DFT results

[PW91] NiSi2 in Fm-3m: C44 = 67.04 GPa
[DFT (r2SCAN)] tetragonal S2Si in I-42d, -1.5% uniaxial strain along [100]: atomic volume = 22.1 A^3/atom; vs measured: unstrained S2Si (I-42d): volume 21.34 Å³/atom (diffraction)
[r2SCAN+rVV10] CuNaNbO6Ta in R3: atomic volume = 11.3 A^3/atom
[hybrid DFT (HSE06)] W2Se3S, sheet, +0.5% biaxial strain in its plane: calculated bandgap = 2.20 eV